Calculated properties

compound; space group; system; theory; remark; result; measured
Sr3NBi; Pm-3m; -; BEEF-vdW; -; "calculated maximum gap around the Fermi energy 0.287 eV; calculated energy gap between occupied and unoccupied states 0.287 eV"; band gap = 0.89 eV (powder, diffuse reflectance)
tetragonal Au2Ag2SnBi; I4mm; (100) face, 8.3 Å thick; HSE06 hybrid DFT; doubtful: it includes the strain energy of another functional's geometry; γ_surf 0.7 J/m2; -
rhombohedral ZrTi2V2N5; R-3m; -; DFT (PBEsol); -; DOS within ~0.4 eV of E_F 0.561 states/eV per atom; -
HfTi5N4O6; Cm; Zr substituting for Ti (site 2 of 5), 1 in 15; DFT (PBEsol); -; substitutional energy -0.5 eV; -
monoclinic MnFeTi3O8; Cm; -; HSE06 hybrid DFT; not the ground state; maximum spin magnetic moment on a single atom 4.569 μ_B; -
Ru6Pt; R-3m; (11-20) surface, 5.4 Å film; r2SCAN meta-GGA; -; DOS within ~0.2 eV of E_F 1.278 states/eV per atom; -
monoclinic BaCaZnNSb; P21/m; -; DFT (PBEsol); doubtful: the gap is so narrow that the bands may be inverted; effective mass of electrons 0.74 m_0; -
monoclinic BaAg3Sb2; C2/m; (110) face, 8.8 Å thick; r2SCAN meta-GGA; -; γ_surf 0.6 J/m2; -
monoclinic Nb10C7; C2/m; (010) face, 15.5 Å thick; GAM; -; DOS within ~0.2 eV of E_F 0.586 states/eV per atom; -
tetragonal MnFe2Rh9; P4/mmm; Va_{Rh}^{0} center (site 1 of 4), 48-atom host supercell, chemical potentials taken from the elemental phases; GAM; "not the ground state; doubtful: it includes the strain energy of another functional's geometry"; formation enthalpy 2.3 eV; -
monoclinic ordered Sn0.4Si0.6; Cm; -; r2SCAN meta-GGA; -; "cell parameter a 13.84 Å; b-axis length 4.140 Å; lattice parameter c 10.22 Å"; -
cubic CaYAuAg; F-43m; (110) face, 5.0 Å thick; r2SCAN meta-GGA; -; DOS within ~0.2 eV of E_F 0.925 states/eV per atom; -